{"formula": "Pb2ZrHfO6", "sg": "Amm2", "case": "on the lattice of Pb2ZrTiO6", "xc": "DFT (PBE)", "computed bandgap energy [eV]": 2.20}
{"formula": "ZnSnSSe", "sg": "P-6m2, no. 187", "xc": "HSEsol", "computed bandgap energy [eV]": 1.39}
{"formula": "Mo2S3Se", "sg": "P3m1, no. 156", "case": "uniaxial [1-100] strain of +3.6%, laterally clamped", "experiment": "Mo2S3Se (alloy, P63/mmc): optical gap 1.79 eV (1 layer, photoluminescence)", "xc": "PBE+D3(BJ)", "computed bandgap energy [eV]": 0.50}
{"formula": "IrCdSr3O6", "sg": "R-3c, no. 167", "case": "ε_biax = +1.6% in the (0001) plane", "xc": "r2SCAN meta-GGA", "computed bandgap energy [eV]": 0.00}
{"formula": "Al4PAs2Sb", "sg": "Pmm2, no. 25", "xc": "HSE06 hybrid DFT", "computed bandgap energy [eV]": 1.35}
{"formula": "Mo2WS4Se2", "sg": "P3m1, no. 156", "xc": "DFT (PBE)", "computed bandgap energy [eV]": 0.56}
{"formula": "B3P2Sb", "sg": "Imm2", "xc": "GLLB-SC", "computed bandgap energy [eV]": 0.88}
{"formula": "W3TaS4Se4", "sg": "P3m1, no. 156", "case": "-1.5% [1-100] uniaxial strain", "xc": "r2SCAN meta-GGA", "computed bandgap energy [eV]": 0.00}
{"formula": "MoNb2TiN4", "sg": "P-3m1, no. 164", "case": "ε_biax = -0.5% in the (0001) plane", "xc": "DFT (PBEsol)", "computed bandgap energy [eV]": 0.00}
{"formula": "Zr4CN3", "sg": "Cmmm, no. 65", "case": "+1.5% (001) biaxial strain, out-of-plane dimension fixed", "xc": "DFT (PBE)", "computed bandgap energy [eV]": 0.00}
{"formula": "CoMnSc", "sg": "Imma, no. 74", "xc": "DFT (PBEsol)", "remark": "not the ground state", "computed bandgap energy [eV]": 0.00}
{"formula": "Al3GaS6", "sg": "R3, no. 146", "xc": "HSE06+D3(BJ)", "computed bandgap energy [eV]": 2.79}